At the DFT-PBEsol level, V3Se4 [P-1] shows a calculated band gap of 0.00 eV.
At the PET-OMat-S (machine-learned potential) level, Ti$_2$Te$_3$ [R$\bar{3}$] (biaxial ε$_∥$ = +1.5%, (10$\bar{1}$0) plane) shows an energy relative to the unstrained cell of 3.175 meV/atom and a mean in-plane stress, positive in tension of 1.341 GPa.
At the MS-B86bl level, Sc$_3$CoGa$_3$Ge$_2$ [P$\bar{6}$2m] (uniaxially strained by +0.75% along [1$\bar{1}$00]) shows a density of states within about 0.2 eV of the Fermi level of 0.294 states/eV per atom.
At the DFT-r2SCAN level, VAu [P4/mmm] (+3% axial strain along [001] at fixed cross-section) (remark: doubtful) shows a density of states within about 0.2 eV of the Fermi level of 1.204 states/eV per atom.
According to r2SCAN+D4, RbMg$_4$Bi$_3$ [P4/mmm] has a mean electron mass of 0.37 m_e.
At the DFT-PBEsol level, Ba2AgAl2O6 [C2/m] shows a density of states within about 0.4 eV of the Fermi level of 0.183 states/eV per atom.
At the DFT-PBEsol level, FeCo$_3$Pd [P2$_1$/m] shows a volume of 11.6 Å³/atom.
At the DFT-r2SCAN level, Pt2Ag3 [I4/mmm] (on the lattice of Pt2Pd3) shows an elastic constant C33 of 287.0 GPa, an elastic constant C44 of 100.7 GPa, a Poisson's ratio (Hill average) of 0.379, a longitudinal speed of sound in a polycrystal of 4.570 km/s, a transverse speed of sound in a polycrystal of 2.020 km/s and an elastic Debye temperature of 275.2 K.
At the PET-MAD-S 1.6 (machine-learned potential) level, ScInAl$_2$N$_4$ [P4/mmm] shows a lowest optical phonon at the zone centre (negative if imaginary) of -103.8 cm⁻¹.
According to HSE06+D3, C7H7NO3Se [P-1] has a density of 1.974 g/cm³, a mean distance to the nearest neighbour of 1.198 Å, a lattice constant a of 6.275 Å, a lattice constant b of 7.700 Å, a lattice constant c of 8.114 Å and a mean distance from the Se site to its first shell of neighbours of 1.664 Å.
At the DFT-r2SCAN level, MnPd$_3$PtNi$_3$ [P$\bar{4}$m2] (remark: doubtful) shows an energy of formation of -0.13 eV/atom.
At the DFT-HSE06 level, HfTiFe3Sb2 [Cm] (R3m order) shows a lattice constant a of 4.200 Å, a lattice constant c of 20.71 Å, a density of 10.04 g/cm³ and a mean distance to the nearest neighbour of 2.559 Å.
At the DFT-HSE06 level, ZnSnBi$_2$ [Pmmn] (+2% axial strain along [001] at fixed cross-section) shows a density of states within about 0.2 eV of the Fermi level of 0.397 states/eV per atom.
According to PBEsol+SOC, Gd$_2$CN$_2$O$_2$ [P$\bar{3}$m1] (biaxial ε$_∥$ = +1.5%, (0001) plane) has a hole mass (harmonic mean over directions) of 3.265 m_e, a largest spin moment on one atom of 6.739 μB and a largest orbital moment on one atom, in size of 0.015 μB.
At the DFT-r2SCAN level, W$_2$HfS$_5$Te [P3m1] (remark: doubtful: it includes the strain energy of another functional's geometry) shows an energy of formation of -0.91 eV/atom.
At the DFT-r2SCAN level, MgIn$_4$Sb$_4$S [R3m] shows a density of 5.045 g/cm³, a mean distance to the nearest neighbour of 2.736 Å, a lattice constant a of 4.547 Å, a lattice constant c of 55.29 Å and a mean distance from the Mg site to its 4 nearest neighbours of 2.722 Å.
According to DFT-r2SCAN, MgLaYO4 [Aem2] has a volume of 13.0 Å³/atom.
According to rVV10, C$_6$H$_4$ClNO$_2$ [P1] (P = 2 GPa) has a volume of 9.9 Å³/atom. In experiments on C6H4ClNO2 (P1) at ambient pressure, the volume is 11.08 Å³/atom (90 K, diffraction).
According to DFT-r2SCAN, Li$_3$BiO$_4$ [I4/mmm] has a hole mass (harmonic mean over directions) of 1.385 m_e.
At the SevenNet-l3i5 (machine-learned potential) level, m-Nb$_{12}$O$_{29}$ (+1.6% equibiaxial strain in (100), other strain components zero) shows an energy relative to the unstrained cell of 7.781 meV/atom and a mean in-plane stress, positive in tension of 5.121 GPa.
According to PET-MAD-S 1.6 (machine-learned potential), AlGeSb [P$\bar{3}$m1] has an energy of formation of -0.02 eV/atom.
According to SevenNet-0 (machine-learned potential), Nb$_2$V$_3$Mo [R$\bar{3}$m] has a lowest optical phonon at the zone centre (negative if imaginary) of 53.18 cm⁻¹.
At the PET-OMat-S (machine-learned potential) level, NbMoRuNi [F$\bar{4}$3m] shows a shear modulus (Hill average) of 35.83 GPa, a Young's modulus (Hill average) of 101.7 GPa, an elastic constant C11 of 213.9 GPa, an elastic constant C12 of 209.1 GPa, an elastic constant C44 of 108.1 GPa and a Poisson's ratio (Hill average) of 0.420.
According to DFT-r2SCAN, GeSi4C4Sn [I-4] has a shear modulus (Hill average) of 133.8 GPa, a Young's modulus (Hill average) of 316.3 GPa, an elastic constant C11 of 312.9 GPa, an elastic constant C12 of 76.24 GPa and an elastic constant C13 of 104.2 GPa.
At the DFT-PBEsol level, ZrRuSi [P$\bar{6}$2m] (uniaxially strained by +3% along [11$\bar{2}$0]) shows a volume of 15.8 Å³/atom. Measurements on unstrained ZrRuSi (P-62m) find a volume of 15.78 Å³/atom (diffraction).
According to DD-PBE0, zinc peroxide (ZnO$_2$) [Pa$\bar{3}$] (+3% axial strain along [110] at fixed cross-section) has a calculated smallest direct gap of 4.960 eV and a median energy of the optical transitions of 12.29 eV.
At the DFT-PBEsol level, La$_4$CoPdN$_4$ [Cmmm] shows an energy of formation of -1.18 eV/atom.
According to DFT-PBEsol, PdPt$_2$AgO$_6$ [Cmmm] (biaxial ε$_∥$ = +0.8%, (001) plane) has a reflectance at 589 nm of 41.10 %, a refractive index at 589 nm of 3.706, an extinction coefficient at 589 nm of 1.738, a refractive index at 193 nm of 1.555 and an extinction coefficient at 193 nm of 1.429.
At the DFT-PBEsol level, a 2D slab of vanadium disulfide (VS$_2$) (remark: doubtful) shows a net moment of 0.05 μB/atom.
At the DFT-r2SCAN level, K$_4$Au$_4$SnSi [C2] shows a density of states within about 0.2 eV of the Fermi level of 0.228 states/eV per atom.
According to PET-OMat-S (machine-learned potential), TaW$_2$Co [Fm$\bar{3}$m] (remark: not the ground state) has a shear modulus (Hill average) of 77.50 GPa, a Young's modulus (Hill average) of 208.2 GPa, an elastic constant C11 of 285.2 GPa, an elastic constant C12 of 189.8 GPa, an elastic constant C44 of 107.3 GPa and a Poisson's ratio (Hill average) of 0.343.
According to DFT-PBEsol, NiAs-type NbS [P63/mmc] (started as NiAs type) has a density of states within about 0.2 eV of the Fermi level of 0.660 states/eV per atom, a mean Fermi velocity of 5.234 10⁵ m/s, a shear modulus (Hill average) of 111.3 GPa, a Young's modulus (Hill average) of 281.6 GPa, an elastic constant C11 of 279.2 GPa and an elastic constant C12 of 140.1 GPa.